Simulation summary

CaMnCoP<sub>2</sub>(100) slab (I-4m2), 7.6 Å film / PET-OMat-S (machine-learned potential) / surface formation energy: 1.49 J/m²
PdNi<sub>2</sub>(10-10) slab (P-3m1), 11.4 Å film / PBE / magnetic moment per atom: 0.57 μB/atom
GaAl<sub>3</sub>P<sub>3</sub>As(11-20) slab (R3m), 5.8 Å film / PBEsol (remark: doubtful: it includes the strain energy of another functional's geometry) / surface formation energy: 0.96 J/m²
Cd3Se2Te (Cmc21), (110) surface, 13.0 Å film / r2SCAN / surface formation energy: 0.27 J/m²
InGaSe<sub>2</sub>, Cd at the In position in a sheet, 1 in 9 / HSE06 / theoretical widest gap in the density of states around E<sub>F</sub>: 1.203 eV / theoretical gap between the highest occupied and lowest unoccupied levels: 0.511 eV / largest atomic spin magnetic moment: 0.142 μB
Ti2CuAl (Pmmm), (110) surface, 9.2 Å film / LDA / workfunction: 4.52 eV
Bi<sub>2</sub>Sb<sub>2</sub>STe<sub>5</sub> (Cm) / PBEsol (remark: doubtful: the gap is so narrow that the bands may be crossed or inverted) / theoretical band gap: 0.10 eV
ScAg<sub>2</sub>, (100)-oriented slab, about 7 Å thick / PBE / workfunction: 3.61 eV
alpha-ThSi2-type LaSi<sub>2</sub>(100) slab, 8.5 Å film / r²SCAN+SOC (remark: doubtful) / D(E) averaged from about 0.2 eV below to about 0.2 eV above E<sub>F</sub>: 0.648 states/eV per atom
Li<sub>6</sub>Cl<sub>4</sub>IBr (Cmmm) / LDA (remark: doubtful: the cell and its end members may not have kept one structure) / mixing energy relative to Li<sub>3</sub>Cl<sub>2</sub>Br and Li<sub>3</sub>Cl<sub>2</sub>I in the I4/mmm structure: 5.768 meV/atom
A15 Ti<sub>3</sub>Au, neutral interstitial H atom, 32-atom cell / PBEsol / D(E) averaged from about 0.4 eV below to about 0.4 eV above E<sub>F</sub>: 1.008 states/eV per atom
TaMoTe<sub>4</sub> (P-6m2), neutral missing Ta atom, 24-atom cell, from the pure elements / MACE-MPA-0 (machine-learned potential) (remark: doubtful: it includes the strain energy of another functional's geometry) / energy of formation: 1.90 eV
PbBr<sub>2</sub> (P6<sub>3</sub>mc) / r²SCAN+rVV10 / theoretical direct gap E<sub>g</sub>,dir: 2.894 eV; vs measured: PbBr2 (Pnma): band gap 4.1 eV (8 K, two-photon excitation spectroscopy)
InGaAlAs<sub>3</sub> (P3m1), neutral As-on-In antisite, 24-atom cell, from the pure elements / PBEsol / energy of formation: 1.42 eV
AgCuAl<sub>3</sub> (P3m1) / PET-MAD-S 1.6 (machine-learned potential) / Hill shear modulus: 34.50 GPa / VRH Young's modulus: 92.60 GPa / C11: 168.0 GPa / C12: 77.06 GPa / C13: 60.14 GPa / C33: 152.1 GPa
LaGaSc<sub>2</sub>O<sub>6</sub> (R3), neutral missing Sc atom (site 1 of 2), 40-atom cell / PBE / mean radial displacement of the defect's first coordination shell (positive outward): 0.168 angstrom / maximum host-atom displacement: 0.468 angstrom
Zr<sub>4</sub>CN<sub>3</sub> (C2/m) / PBEsol / K<sub>0</sub>: 262 GPa
MgYAg(10-10) slab (P-62m), 6.5 Å film / optB88-vdW (remark: doubtful) / D(E) averaged from about 0.2 eV below to about 0.2 eV above E<sub>F</sub>: 1.089 states/eV per atom
anatase-type ZrO<sub>2</sub>(110) slab, 7.1 Å film / PBE / electron affinity: 2.66 eV; vs measured: ZrO2 (phase not stated): electron affinity 2.07 eV
FeI<sub>3</sub> (P-31m), neutral missing Fe atom, 24-atom cell, Fe-rich / rev-vdW-DF2 / energy of formation: 0.73 eV
Mo<sub>2</sub>SeTe<sub>3</sub> (P3m1), neutral Mo-on-Te antisite (site 3 of 3), 24-atom cell / rev-vdW-DF2 / mean radial displacement of the defect's first coordination shell (positive outward): -0.127 angstrom / maximum host-atom displacement: 0.130 angstrom
NbMoS<sub>4</sub> (Pmma) / GFN1-xTB (tight binding) / D(E) averaged from about 0.4 eV below to about 0.4 eV above E<sub>F</sub>: 0.573 states/eV per atom
KCu<sub>4</sub>S<sub>3</sub> (P4/mmm) / r2SCAN / D(E) averaged from about 0.4 eV below to about 0.4 eV above E<sub>F</sub>: 0.514 states/eV per atom
BaSrCuO<sub>2</sub>Br(11-20) slab (R3m), 6.1 Å film / LDA / surface formation energy: 0.68 J/m²
In<sub>2</sub>Sb<sub>2</sub>Se<sub>3</sub>Te<sub>3</sub> (Cm) / PBE+D3(BJ) / V/N: 28.4 Å^3/atom
ScZn3 (P63/mmc), (0001) surface, 8.8 Å film / PBE / mean nearest-neighbour distance: 2.730 angstrom / slab thickness between the outermost nuclei: 6.720 angstrom / shortest interatomic distance d<sub>min</sub>: 2.660 angstrom
CoAl (R-3m) / rev-vdW-DF2 / magnetic moment per atom: 0.28 μB/atom
CoICl, two-dimensional (2D) nanosheet / optB86b-vdW / theoretical band gap: 0.00 eV
RbNa<sub>3</sub>Mg<sub>4</sub>F<sub>12</sub> (Im-3m) / PBE / ΔH<sub>f</sub>: -3.21 eV/atom
In<sub>4</sub>Al<sub>2</sub>P<sub>3</sub>As<sub>3</sub> (Cm) / PBE / directionally averaged hole effective mass (harmonic mean): 0.115 m_0
Sc4AlN5 (C2/m), (100) surface, 18.0 Å film / r2SCAN / workfunction: 3.22 eV
Pb<sub>5</sub>SeTe<sub>4</sub> (Fmmm), Ga at the Pb position (next to 4 Se and 2 Te), 1 in 15 / PBE / theoretical widest gap in the density of states around E<sub>F</sub>: 0.599 eV / theoretical gap between the highest occupied and lowest unoccupied levels: 0.000 eV